Computed values

Al2GaScP4 (P4/mmm) by r2SCAN+rVV10 -> mean atomic volume 16.9 Å³/atom
ordered ZrS0.5Se0.75Te0.75 (P3m1), neutral Se vacancy (VSe) (site 3 of 3), 48-atom supercell by LDA (remark: doubtful) -> total spin moment ms of the cell 0.269 μ_B, largest single-site spin moment (m_max) 0.021 μ_B
Si2GeO6 (C2) by HSE06@PBE -> calculated band gap 6.69 eV
FeSnAs (Pmn21), (100) surface, 4.5 Å film by PET-OMat-S (machine-learned potential) -> E_surf 0.84 J/m²
SnHfSe4, two-dimensional structure by PBEsol -> lattice parameter along the a axis 3.729 Å, unit cell dimension b 6.614 Å, mean nearest-neighbor separation 2.674 Å, distance between the outermost atomic planes 3.171 Å, average bond length from Hf to its 6 closest atoms 2.673 Å
ordered Sb2Se2.5S0.5, two-dimensional structure by PBEsol -> mean nearest-neighbor separation 2.608 Å, distance between the outermost atomic planes 6.862 Å, lattice parameter along the a axis 3.913 Å, unit cell dimension b 14.11 Å, average S nearest-neighbor distance 2.494 Å, average Se nearest-neighbor distance 2.643 Å
hexagonal ZnS, (10-10) face, t_film = 9.8 Å by HSE06@PBE -> calculated band gap 3.51 eV [expt.: bulk ZnS (2H, P63mc): band gap 3.91 eV (2 K, gap at Gamma)]
MgSiO3 (C2/m), (100) face, t_film = 10.3 Å by SevenNet-l3i5 (machine-learned potential) -> E_surf 0.93 J/m²
ZrHf2S6 (C2/m), two-dimensional structure, 1-layer-thick film by LDA (remark: doubtful) -> effective mass of electrons 0.41 mₑ
ZnTe by LDA (remark: doubtful: it includes the strain energy of another functional's geometry) -> formation energy -0.36 eV per atom [expt.: formation enthalpy -120 kJ/mol (zincblende (B3), 298 K)]
Zr2Hf4C3N3 (C2/m) by r2SCAN -> D(E) averaged from about 0.4 eV below to about 0.4 eV above EF 0.256 states/eV per atom
AlNaTe2 (Amm2), neutral antisite Al on the Na sublattice (AlNa), 36-atom supercell by LDA -> D(E) averaged from about 0.4 eV below to about 0.4 eV above EF 0.293 states/eV per atom
ilmenite-type LiAsO3, Sn-on-As substitution (SnAs), 12.5% Sn doping by PBE+D3 -> total spin moment ms of the cell 1 μ_B, largest single-site spin moment (m_max) 0.059 μ_B
Ag, (110) face, t_film = 8.5 Å by revPBE+D3(BJ) -> vacuum work function 4.06 eV [expt.: work function 4.1 eV ((110) face, recommended value from a review of measurements)]
AlBaSi (P-6m2) by MACE-MPA-0 (machine-learned potential) -> mean atomic volume 27.3 Å³/atom
In2TaNbP4Br4, sheet by PBEsol (remark: doubtful) -> ionisation energy 5.90 eV
chalcopyrite GaAgS2, (110) face, t_film = 12.0 Å by PBEsol -> E_surf 0.43 J/m²
GaS, two-dimensional structure by HSE06 -> calculated band gap 3.26 eV
ZrCo2Si2 (I4/mmm), (100) face, t_film = 3.7 Å by PBE (remark: doubtful: it includes the strain energy of another functional's geometry) -> E_surf 2.37 J/m²
BaB2S4 (Cc), neutral antisite B on the S sublattice (BS) (site 1 of 4), 28-atom supercell by HSE06@PBE -> calculated largest spacing between adjacent energy levels near the Fermi level 1.271 eV, calculated occupied-unoccupied gap 1.227 eV, total spin moment ms of the cell 1 μ_B, largest single-site spin moment (m_max) 0.106 μ_B
ordered Al0.75Ga0.25Te0.5Se0.25S0.25, two-dimensional structure by PBEsol (remark: doubtful) -> conduction band minimum below the vacuum level 3.77 eV
Ni3CoSi2 (Pmc21), Sb-on-Si substitution (SbSi) (next to 4 Co and 6 Ni), 1/8 substitution by PBEsol -> ΔE_sub 2.18 eV
ordered Cd0.5Hg0.5I2 (P-4m2) by PBE+D3(BJ) -> mean electronic dielectric constant ε∞ 5.349
PbAu2BaO4 (C2/m) by PW91 (remark: doubtful) -> D(E) averaged from about 0.2 eV below to about 0.2 eV above EF 0.190 states/eV per atom